{"formula": "C14 ZrAl2", "sg": "P63/mmc, No. 194", "xc": "HSE06+D3", "volume [Å³ per atom]": 16.7}
{"formula": "fcc Cs", "xc": "MS2", "volume [Å³ per atom]": 120.8, "experiment": "Cs (Im-3m): volume 110.45 Å³/atom (5 K, diffraction)"}
{"formula": "tetragonal Nb5Ge3", "xc": "RPBE", "volume [Å³ per atom]": 17.1}
{"formula": "Ga4SnSe7", "sg": "Pc", "xc": "DFT (LDA)", "volume [Å³ per atom]": 25.1, "experiment": "volume 26.25 Å³/atom (293 K, diffraction)"}
{"formula": "Cu3PS4", "sg": "Pmn21", "xc": "DFT (PBE)", "volume [Å³ per atom]": 17.6, "experiment": "volume 17.52 Å³/atom (diffraction)"}
{"formula": "Ni3(BO3)2", "sg": "Pnnm", "xc": "PBE+U", "volume [Å³ per atom]": 9.5, "experiment": "volume 9.07 Å³/atom (diffraction)"}
{"formula": "WB4", "sg": "P63/mmc, No. 194", "xc": "HSEsol", "volume [Å³ per atom]": 8.1}
{"formula": "pyrite-type OsSe2", "xc": "r2SCANh", "volume [Å³ per atom]": 17.6, "experiment": "volume 17.52 Å³/atom (diffraction)"}
{"formula": "stannite Cu2ZnGeSe4", "xc": "vdW-DF-cx", "volume [Å³ per atom]": 21.7, "experiment": "volume 21.73 Å³/atom (diffraction)"}
{"formula": "RbCuZrS3", "sg": "Cmcm", "xc": "B3LYP", "volume [Å³ per atom]": 24.1}
{"formula": "dhcp La", "sg": "P63/mmc, No. 194", "xc": "vdW-DF3-opt2", "volume [Å³ per atom]": 34.8, "experiment": "volume 37.42 Å³/atom (diffraction)"}
{"formula": "sulvanite Cu3NbSe4", "xc": "hybrid DFT (HSE06)", "volume [Å³ per atom]": 23.6}
{"formula": "α-SnSe", "xc": "RPBE", "volume [Å³ per atom]": 31.3, "experiment": "SnSe (Fm-3m): volume 27.27 Å³/atom (diffraction)"}
{"formula": "tausonite (SrTiO3)", "xc": "SCAN", "volume [Å³ per atom]": 11.8, "experiment": "volume 11.85 Å³/atom (diffraction)"}
{"formula": "rock-salt PbTe", "sg": "Fm-3m, No. 225", "xc": "OFR2", "volume [Å³ per atom]": 33.6, "experiment": "volume 29.18 Å³/atom (diffraction)"}
{"formula": "SbF3", "sg": "Ama2, No. 40", "xc": "DFT (r2SCAN)", "volume [Å³ per atom]": 16.4, "experiment": "volume 16.76 Å³/atom (diffraction)"}